First-principles data

crystal	space group	case	theory	remark	result	experimental value
monoclinic Sc2AlN3	No. 12	-	r2SCAN meta-GGA	-	electron effective mass m* 0.28 m₀	-
Sb2S3	Pnma	-	PBE+D3(BJ)	-	E_f -0.38 eV atom⁻¹	formation enthalpy = -151.4 kJ/mol (stibnite, 298.15 K)
CrNbCSi	R3m	at 1.5 GPa	MACE-MPA-0 (machine-learned potential)	-	volume per atom 12.3 Å³/atom	-
monoclinic Gd2O3	C2/m	-	DFT (PBEsol)	-	volume per atom 14.2 Å³/atom	Gd2O3 (Ia-3): volume = 15.70 Å³/atom (diffraction)
tetragonal CaTiO3	-	uniaxial [110] strain of -2%	PET-OMAD-S (machine-learned potential)	-	strain energy 3.973 meV per atom; uniaxial stress (+ tensile, − compressive) -5.913 GPa	-
ScAlN2	P3m1	+2.4% uniaxial strain along [11-20]	vdW-DF2	-	strain energy 4.022 meV per atom; uniaxial stress (+ tensile, − compressive) 3.991 GPa	-
tetragonal ordered CsCl0.5Br0.5	No. 123	(001)-plane biaxial strain: +1.2%	PBE+D3(BJ)	-	volume per atom 38.3 Å³/atom	-
monoclinic ordered CoGe0.5Si0.5	No. 4	-	BLYP	doubtful: it includes the strain energy of another functional's geometry	E_f -0.06 eV atom⁻¹	-
trigonal Ru3IrCo3	No. 156	uniaxial [0001] strain of -3%	DFT (PBE)	-	average Poisson strain 0.776 %	-
hexagonal BaCl2	No. 189	uniaxial [11-20] strain of -1.5%	DFT (PBE)	-	theoretical direct gap Eg,dir 4.585 eV	-
Sr3Fe2O5	Immm	-	r2SCAN meta-GGA	-	DOS within ~0.2 eV of EF 0.248 states/eV per atom; spin polarization near the Fermi level -43.90 %; largest atomic spin magnetic moment 2.901 μ_B	ordered moment = 2.76 μB (for Fe, 1.4 K, neutron powder diffraction)
monoclinic TaW7	No. 12	(001)-plane biaxial strain: -0.75%	GFN1-xTB (tight binding)	-	volume per atom 16.5 Å³/atom	-
Co3Cu4Ga	P3m1	-	DFT (PBEsol)	-	DOS within ~0.2 eV of EF 0.615 states/eV per atom; spin polarization near the Fermi level -47.30 %; largest atomic spin magnetic moment 1.611 μ_B	-
hexagonal ordered Zr0.5Ti0.5N	No. 187	(0001)-plane biaxial strain: +1.5%	DFT (PBEsol)	-	DOS within ~0.2 eV of EF 0.258 states/eV per atom; strain energy 8.538 meV per atom; avg. in-plane stress (+ = tension) 8.937 GPa	-
trigonal In2GaAl3N6	No. 156	-	rSCAN	-	theoretical electronic band gap 2.61 eV	-
Co4GeSi3	P21	+1.5% uniaxial strain along [001]	DFT (PBEsol)	-	distance from germanium to the furthest atom in its first coordination sphere 2.833 angstrom; average Poisson strain -0.410 %	-